Simulation summary

Formula; Symmetry; System; measured; Functional; Remark; Result
tetragonal Ni₃Hg₂Ga; P4/mmm, No. 123; -; -; MACE-MPA-0 (machine-learned potential); -; "Voigt–Reuss–Hill shear modulus 36.63 GPa; modulus of elasticity (Hill average) 99.58 GPa; C11 143.2 GPa; C12 107.1 GPa; C13 104.4 GPa; C33 144.5 GPa"
tetragonal Au₄MnO₄; I-42m, No. 121; uniaxial strain ∥ [001]: -0.75%; -; PBE; -; mean lateral strain ε_lat 0.296 %
orthorhombic Ge₂CTe₆; C222, No. 21; -; -; r2SCAN; doubtful; N(E) within ~0.2 eV of EF 0.099 states/eV per atom
Sm-type Li; -; uniaxial strain ∥ [0001]: +1%; -; PBEsol; -; lowest optical-branch frequency at the BZ center (negative for an imaginary mode) 87.86 1/cm
TiWO5; Pmn21; -1.5% biaxial strain in the (100) plane; -; PBE; -; "cell parameter a 3.846 Å; cell parameter along the b axis 3.860 Å; lattice constant c 12.50 Å; ρ 5.578 g/cm³; mean NN distance 1.818 Å; minimum first-shell distance around W 1.781 Å"
wurtzite CdTe; -; (0001)-plane biaxial strain: +0.8%; unstrained CdTe (F-43m): volume = 34.01 Å³/atom (diffraction); r²SCAN+rVV10; -; mean atomic volume 35.1 Å^3/atom
SnS₂; -; 2D sheet; -; MACE-MPA-0 (machine-learned potential); without LO-TO splitting; maximum zone-center phonon frequency (no LO-TO splitting) 319 1/cm
alpha-B; R-3m, No. 166; uniaxial strain ∥ [1-100]: +0.75%; -; PBEsol; -; lowest optical-branch frequency at the BZ center (negative for an imaginary mode) 488.5 1/cm